## zinc-blende BN
GGA-PBEsol results
computed band gap: 4.28 eV
experiment: band gap = 6.4 eV (zincblende, 300 K)

## K₂SnHfSe₄ (No. 10)
HSE results
computed band gap: 0.62 eV

## Cs2SnHgBr6 (R-3), +3.6% biaxial strain in the (0001) plane
SCAN results
computed band gap: 0.49 eV

## BaAg₂SnS₄ (No. 23)
r²SCAN results
computed band gap: 0.82 eV
experiment: band gap = 1.77 eV (powder, UV-Vis-NIR diffuse reflectance)

## TiW₂CN₂ (No. 8)
HSEsol results
computed band gap: 0.00 eV

## RbK₂OCl (No. 127)
GGA-PBEsol results
computed band gap: 0.95 eV

## CdGa₂S₃Se (No. 1)
HSE results
computed band gap: 2.96 eV

## V₃C (No. 63)
HSE results
computed band gap: 0.00 eV

## Sn4STe3 (R-3m), on the lattice of Pb4STe3
HISS+SOC results
computed band gap: 0.24 eV

## ordered Mg₀.₇₅Hg₀.₂₅S₀.₇₅Te₀.₂₅ (No. 25)
HSE results
computed band gap: 1.56 eV

## WVN (No. 10)
PBEsol+DMFT results
computed band gap: 0.00 eV

## ordered MgPbP₀.₅As₁.₅ (No. 5)
HSE results
computed band gap: 0.57 eV

## rhombohedral Al4C3 (R-3m), +5.4% shear strain between [0001] and [11-20]
GGA-PBEsol results
computed band gap: 1.12 eV
experiment: unstrained Al4C3 (R-3m): band gap = 3.0 eV (approximate value)

## MgPbSn2Te4 (P2/m)
HSE results
remark: doubtful: so small a gap may close between the k-points
computed band gap: 0.09 eV

## WMo₂Ta (No. 123), in the unit cell of WMo₂Cr
SCAN results
computed band gap: 0.00 eV

## Zr7Mo (P4/mmm)
GGA-PBEsol results
computed band gap: 0.00 eV

## BaAlGaTe4 (P-42m)
r²SCAN results
computed band gap: 1.37 eV

## MgCu₂SiS₄ (No. 121), biaxially strained by +0.75% in the (001) plane
HSE results
computed band gap: 2.94 eV
experiment: unstrained MgCu2SiS4 (orthorhombic, Pmn21): band gap = 3.2 eV

## SrMgGe (Pnma)
revM06 results
computed band gap: 1.52 eV

## KGaPo₂ (No. 140)
GGA-PBEsol results
remark: doubtful: the gap is so narrow that the bands may be crossed or inverted
computed band gap: 0.13 eV

## LaScCu₂O₄ (No. 164), in the unit cell of YScCu₂O₄
HISS+SOC results
computed band gap: 3.95 eV

## GaAlNAs (No. 17), biaxially strained by -1% in the (010) plane
HSE results
computed band gap: 0.00 eV

## MgCdHgTe3 (P-4m2)
DD-r2SCANH results
computed band gap: 1.62 eV

## MgLaCuP₂ (No. 156), biaxially strained by -0.8% in the (112̄0) plane
r²SCAN results
computed band gap: 0.72 eV

## Ba2FeTaO6 (Fm-3m)
evGW@r2SCAN results
remark: not the ground state
computed band gap: 3.82 eV

## Ni₆Cu₂C (No. 225), in the unit cell of Ni₆Zn₂C
LDA results
computed band gap: 0.00 eV

## RbInS₂ (No. 119)
DSH results
computed band gap: 3.43 eV

## Eu2PdCuP2 (P-6m2)
HSE results
computed band gap: 0.00 eV

## CsAgOsO₄ (No. 82)
HSE results
computed band gap: 1.98 eV

## Li₄OBr₂ (No. 139), [110] axis strained uniaxially by +1.5%
HSE results
computed band gap: 6.00 eV

## HgIn₄As₄Se (No. 160)
HSE results
computed band gap: 0.27 eV

## Sc3VO4Br4 (Fmm2)
LDA (VWN) results
remark: doubtful: the gap is so narrow that the bands may be crossed or inverted
computed band gap: 0.05 eV